Computed values

1. GeTi2SnS6 [P4/mmm]: DFT (PBEsol) density of states within about 0.2 eV of the Fermi energy 0.346 states/eV per atom
2. ordered Sn0.5Ge0.5Se0.25S0.5Te0.25 [Pm], +1.6% uniaxial strain along [001]: PBE0@PBE calculated E_gap 1.28 eV
3. In2AlP3 [P3m1], -1% biaxial strain in the (11-20) plane: DFT (PBEsol) calculated lowest direct bandgap 1.010 eV
4. BaNa2S2 [P-3m1]: DFT (PBE) (remark: without LO-TO splitting) maximum zone-center phonon frequency (no LO-TO splitting) 217 cm⁻¹
5. Sb2Te3, sheet, -3% biaxial strain in its plane: DFT (r2SCAN) EA 3.64 eV
6. ordered In0.25Sc0.25Al0.5N [P3m1]: DFT (PBEsol) electron effective mass 0.26 m0
7. NbCo5O8 [R-3m]: DFT (r2SCAN) largest single-site spin moment (m_max) 2.690 μB
8. ordered Mg0.5Zn0.5O [P-4m2], -0.8% biaxial strain in the (110) plane: PBE+D3(BJ) hole effective mass mh* harmonically averaged over directions 0.804 m0, energy difference ΔE with respect to the unstrained lattice 0.550 meV atom⁻¹, average in-plane normal stress (+ tensile, − compressive) -0.835 GPa
9. TiHf2NbO8 [Cmm2]: rSCAN magnetic moment per atom 0.08 μB/atom
10. RbSrFe4As4 [C2/m]: DFT (PBEsol) (remark: doubtful) magnetic moment per atom 0.17 μB/atom
11. Mo4S5Se3 [Pm], Pm order with 55% unlike pairs: PBE+D3(BJ) E_rel (reference: Pm ordering, 50% unlike pairs) -1.656 meV atom⁻¹
12. InGa3O6 [Cm], +4.5% biaxial strain in the (010) plane: HSE06@PBE calculated lowest direct bandgap 2.746 eV; vs lab value: In0.5Ga1.5O3 (alloy, monoclinic beta-Ga2O3 type (dominant), C2/m): band gap 4.55 eV (film)
13. LiCoVF6 [P321]: PBE+U cell volume per atom 11.3 Å³/atom
14. Ba2TiTaO6 [P4/mmm]: DFT (r2SCAN) (remark: doubtful: it includes the strain energy of another functional's geometry) formation energy from the elements -3.32 eV per atom
15. TiNbGe2 [Cmmm], +1.2% shear strain between [010] and [001]: DFT (LDA) density of states within about 0.2 eV of the Fermi energy 0.544 states/eV per atom
16. iridium dioxide [P42/mnm]: DFT (PBEsol) cell volume per atom 10.6 Å³/atom; vs lab value: volume 10.68 Å³/atom (diffraction)
17. ordered InGa0.5Al0.5Se3 [R3], +3% uniaxial strain along [0001]: DFT (PBEsol) (remark: doubtful) density of states within about 0.2 eV of the Fermi energy 0.023 states/eV per atom
18. Al4B4N7As [Pmm2]: r2SCAN+rVV10 calculated E_gap 1.55 eV
19. ordered CdSe0.5Te0.5 [P3m1]: PET-OMat-S (machine-learned potential) C44 12.33 GPa
20. ZrSi5N8 [I-4]: GLLB-SC electron effective mass 0.47 m0
21. CsCuVN2 [P-4m2], on the lattice of RbCuVN2: DFT (r2SCAN) magnetic moment per atom 0.20 μB/atom
22. ordered Al0.5In0.5GaO3 [P-3m1]: MACE-MPA-0 (machine-learned potential) C44 99.00 GPa, VRH Poisson's ratio 0.322, polycrystalline longitudinal elastic wave velocity vl 6.892 km/s, S-wave velocity of the polycrystalline material 3.535 km/s, Debye characteristic temperature from elastic data 529.6 K
23. GaSc3O6 [R3], -2% biaxial strain in the (0001) plane: DFT (r2SCAN) unit-cell edge length a 5.157 Å, length of lattice vector c 14.33 Å, volumetric mass density 4.537 g cm⁻³, mean nearest-neighbour (NN) spacing 1.996 Å, shortest Ga–neighbor distance in the first coordination shell 1.946 Å, longest Ga–X distance (X = first-shell neighbor) 2.078 Å
24. europium(II) selenide [Fm-3m]: DFT (PBE) largest single-site spin moment (m_max) 7.026 μB; vs lab value: ordered moment 6.96 μB (NaCl type, for Eu, extrapolated to 0 K)